Computed values

compound  symmetry  system  theory  remark  result  expt.
chalcopyrite zinc tin antimonide  -  temperature: 300  r2SCAN+rVV10  -  lattice contribution to the c-axis thermal conductivity at 300 K from Boltzmann transport theory at the r2SCAN level 11.99 W/(m K)  thermal conductivity = 4.1 W/(m K) (polycrystal, 85% dense, 295 K, less the electrons' part, laser flash)
dysprosium cadmium telluride (Dy2CdTe4)  Fd-3m, cubic  -  hybrid DFT (HSE06)  4f levels left out  calculated bandgap energy 0.59 eV  -
Si2TeS  Cc, monoclinic  temperature: 900, bands: hse06, carriers: holes, doping: 19  r2SCAN's bands fitted to HSE06's (with spin-orbit coupling)  -  HSE06+SOC band gap of the bands used 1.05 eV  -
lanthanum chromium oxide (LaCr3O6)  Pnma, orthorhombic  -  r2SCAN+U  -  bulk modulus B_0 187 GPa  -
Gd2RuN3  Immm  -  DFT (r2SCAN)  -  crystallographic density D_x 9.33 g cm⁻³; energy above the lowest-energy combination of other phases 19 meV/atom; E_coh per atom 5.95 eV atom⁻¹; electronic density of states at the Fermi level N(E_F) 0.41 per eV per atom  -
nickel zinc aluminum germanide (Ni3ZnAlGe5)  Immm, orthorhombic  -  DFT-PBEsol  -  crystallographic density D_x 7.17 g cm⁻³; energy above the lowest-energy combination of other phases 62 meV/atom; electronic density of states at the Fermi level N(E_F) 0.34 per eV per atom  -
Cs-Ag compound Cs3Ag  P-6m2, hexagonal  (10-16)-oriented surface  DFT (r2SCAN)  -  surface energy 0.11 J/m²  -
MgNi3O4  Pm-3m  -  r2SCAN+U  -  bulk modulus B_0 201 GPa  -